First-principles data

Calculations on zinc dioxide (Pa-3) with r2SCANh yield a calculated widest DOS gap near the Fermi level EF of 4.037 eV and a calculated ε(lowest unoccupied) − ε(highest occupied) of 4.037 eV. Experimentally, ZnO2 (Pa-3) has a band gap of 4.6 eV (nanostructure, optical absorption).
With HSE06+D3(BJ), we obtain for a neutral Ga interstitial in Ga4In4S3Se5 (P3m1) (48-atom cell) a calculated widest DOS gap near the Fermi level EF of 0.938 eV and a calculated ε(lowest unoccupied) − ε(highest occupied) of 0.000 eV.
Calculations on substitutional Ir on the Ge site in scheelite hafnium germanate (12.5% Ir) with HSE06 yield a calculated widest DOS gap near the Fermi level EF of 2.008 eV, a calculated ε(lowest unoccupied) − ε(highest occupied) of 2.008 eV, a net μ_spin per cell of 1 μB and a maximum local spin moment of 0.544 μB.
Calculations on substitutional H on the O site (site 1 of 9) in breyite (monocalcium silicate) (1 in 36) with HSE06 (remark: doubtful: the moment doesn't fit the electron count, so bands are partly filled on this k-mesh) yield a calculated widest DOS gap near the Fermi level EF of 6.370 eV, a calculated ε(lowest unoccupied) − ε(highest occupied) of 0.000 eV, a net μ_spin per cell of 0.750 μB and a maximum local spin moment of 0.051 μB.
Calculations on AuKH3 (I4/mmm) with DD-RSH-CAM yield a calculated widest DOS gap near the Fermi level EF of 2.732 eV and a calculated ε(lowest unoccupied) − ε(highest occupied) of 2.732 eV.
With HSE06, we obtain for substitutional Ta on the Cu site in 2H β-CuCNS (1 in 8) (remark: doubtful: the step to a band edge, which was taken from another method's bands, may not hold here) a calculated widest DOS gap near the Fermi level EF of 0.306 eV and a calculated ε(lowest unoccupied) − ε(highest occupied) of 0.306 eV. In the lab, undoped CuCNS (P63mc) shows a band gap of 3.6 eV.
Calculations on Zr2Hf2S5Se3 (Pm) with DD-RSH-CAM yield a calculated widest DOS gap near the Fermi level EF of 1.115 eV and a calculated ε(lowest unoccupied) − ε(highest occupied) of 1.115 eV.
With HSE06, we obtain for trilithium niobate (I-43m) a calculated widest DOS gap near the Fermi level EF of 5.653 eV and a calculated ε(lowest unoccupied) − ε(highest occupied) of 5.653 eV.